DFT results

MnS (Fm-3m) / DFT (r2SCAN) (remark: not the ground state) / compression modulus 78 GPa; vs observed: bulk modulus = 72 GPa
Br3Cs2I2In3 (#12) / DFT (r2SCAN) / V/N 44.1 A^3/atom
HfMoNb2 (#71) / r2SCAN-L / electronic density of states near the Fermi level (within about 0.2 eV) 1.135 states/eV per atom / average vF 3.986 10⁵ m/s
AlSb5Y4 (#87) / DFT (PBEsol) / V/N 27.8 A^3/atom
Mo2Zr5 (#139), lattice fixed to that of Nb5Mo2 / hybrid DFT (HSE06) / electronic density of states near the Fermi level (within about 0.2 eV) 1.093 states/eV per atom
MnFe3PdNi5 (Pmm2) / DFT (PBEsol) / a 2.529 angstrom / lattice parameter b 3.492 angstrom / lattice parameter c 12.74 angstrom / density ρ 9.181 g/cm^3 / nearest-neighbor distance averaged over all atoms 2.468 angstrom
C9H5F3MoO3 (P1), at 8 GPa / rVV10 / lowest zone-center optical phonon frequency (negative if imaginary) 66.94 cm⁻¹
tungsten trioxide (#113), (110) biaxial strain, ε = +1.5% / LAK (remark: doubtful) / electron effective mass 0.39 mₑ; vs observed: unstrained WO3 (P21/c): electron mass = 0.9 m_e (298 K, approximate value)
Al4CeGa2Ir (#123), P = 1.5 GPa / DFT (r2SCAN) / electronic density of states near the Fermi level (within about 0.2 eV) 0.685 states/eV per atom
BeMg5NiS8 (#71) / PBE0 / calculated VBM–CBM gap 1.82 eV
silica (#40), P = 8 GPa / DFT (r2SCAN) / calculated direct gap Eg,dir 7.070 eV; vs observed: SiO2 (P42/mnm) at ambient pressure: optical gap = 8.75 eV (single crystal, 290 K, optical absorption threshold)
As3PbPd4Sr2 (#115), (110) in-plane biaxial strain of -2.25%, no out-of-plane cell relaxation / DFT (PBEsol) (remark: doubtful) / E_strained − E_unstrained 15.01 meV per atom
Al3BCo6Y2 (#187), -2% uniaxial deformation along [0001] / hybrid DFT (HSE06) / calculated VBM–CBM gap 0.00 eV
chalcopyrite copper aluminum disulfide, +6.75% [100]/[001] shear strain / mBEEF / calculated direct gap Eg,dir 2.387 eV; vs observed: unstrained CuAlS2 (I-42d): band gap = 3.6 eV (direct)
MoNb5Sn2 (#115), (001) biaxial strain, ε = -3% / WC / electronic density of states near the Fermi level (within about 0.2 eV) 0.884 states/eV per atom
europium oxybromide (#166) / SevenNet-l3i5 (machine-learned potential) / V/N 24.8 A^3/atom; vs observed: EuOBr (P4/nmm): volume = 20.57 Å³/atom (diffraction)
C12H12Br2Cl2CuN2 (#2) / r2SCAN+D4 / calculated VBM–CBM gap 1.30 eV
rhombohedral calcium uranate / DFT (r2SCAN) / calculated VBM–CBM gap 2.51 eV
CrO4Rb3 (#121), lattice fixed to that of K3CrO4 / hybrid DFT (HSE06) / maximum atom-resolved spin moment 0.942 μ_B
tetragonal zircon BiVO4 (I41/amd), +1.2% biaxial strain in the (001) plane / DFT (PBEsol) / hole eff. mass (directional harmonic avg.) 0.802 mₑ / E_strained − E_unstrained 1.986 meV per atom / mean in-plane normal stress in the tension-positive convention 2.113 GPa
AlMo2TaW2 (#139) / EAM (force field) / lowest zone-center optical phonon frequency (negative if imaginary) 79.04 cm⁻¹
AgHf2N3 (#164), lattice fixed to that of NaHf2N3 / DFT (PBEsol) / nearest-neighbor distance averaged over all atoms 2.212 angstrom / mean distance between the silver site and the 6 closest atoms 2.595 angstrom
MoSe8Sn3 (#156) / r2SCAN+rVV10 / V/N 25.0 A^3/atom
NiCuAl2 (P4/mmm) / DFT (r2SCAN) (remark: without LO-TO splitting) / highest phonon wavenumber at q = 0 (without LO–TO splitting) 359 cm⁻¹
C5H9NO6S (#2), +1.5% uniaxial deformation along [001] / rVV10 (remark: doubtful) / hole eff. mass (directional harmonic avg.) 5.110 mₑ
Y3Au4As4 (Immm) / PET-OMat-S (machine-learned potential) / V/N 21.9 A^3/atom
Cu2PdSc2 (#139) / DFT (PBEsol) / formation enthalpy -0.50 eV/atom
CrCu2Se4 (#111) / PBEsol+DMFT / calculated VBM–CBM gap 0.00 eV
Ge2Pb3Sn5 (#160) / rSCAN (remark: doubtful: it includes the strain energy of another functional's geometry) / formation enthalpy 0.17 eV/atom
ordered Mg0.25Hg0.75Te (#160) / DFT (LDA) / V/N 33.4 A^3/atom
ClHRb2 (#123) / rVV10 / θD from elastic constants 190.6 K
KNbO3 (Amm2), at 7.5 GPa / hybrid DFT (HSE06) / calculated VBM–CBM gap 3.29 eV